Q: What does r²SCAN+rVV10 give for AgIn₅Te₄S₄ (P4̄2m)?
A: The volume is 30.1 Å³/atom.

Q: What does r2SCAN give for AsPO₅ (P4₁2₁2)?
A: The volume is 10.9 Å³/atom.
Experimentally, AsPO5 (P212121) has a volume of 11.14 Å³/atom (diffraction).

Q: What does r²SCAN+rVV10 give for Ta₃NbV₄O₂₀ (Pm)?
A: The volume is 16.4 Å³/atom.

Q: What does r²SCAN+rVV10 give for RbMg₄As₂P (P4/mmm)?
A: The volume is 25.0 Å³/atom.

Q: What does r2SCAN give for Ca2Au7Al3 (P-6m2)?
A: The volume is 19.9 Å³/atom.

Q: What does r2SCAN give for LaTmO₃ (Pnma)?
A: The volume is 14.7 Å³/atom.

Task: estimate the r2SCAN result for Sr₂CaO₃ (Fddd).
Answer: volume 16.0 Å³/atom

Q: What does r2SCAN give for NiGaGe (F4̄3m)?
A: The volume is 14.8 Å³/atom.

Q: What does r²SCAN+rVV10 give for Cu₂CdSnTe₃Se (Cm)?
A: The volume is 28.3 Å³/atom.

Q: What does r²SCAN+U give for CaMg₁₄NiO₁₆ (Pmmm)?
A: The volume is 9.6 Å³/atom.

Task: estimate the r²SCANh result for TmCuSe₂ (P3m1).
Answer: volume 22.5 Å³/atom

Q: What does r2SCAN give for YAuPb (F4̄3m)?
A: The volume is 26.2 Å³/atom.
Experimentally, YAuPb (F-43m) has a volume of 25.39 Å³/atom (diffraction).

Q: What does r²SCAN+rVV10 give for zinc-blende GaAs (F-43m)?
A: The volume is 22.5 Å³/atom.
When GaAs (F-43m) is measured, the volume is 22.59 Å³/atom (diffraction).

Q: What does r2SCAN give for Rb₂LiTbCl₆ (Fm3̄m)?
A: The volume is 27.8 Å³/atom.

Q: What does r²SCAN+rVV10 give for MgCd₄TeS₄ (I4̄)?
A: The volume is 26.1 Å³/atom.

Task: estimate the r²SCAN+U result for BiMg2FeO6 (R3).
Answer: volume 11.1 Å³/atom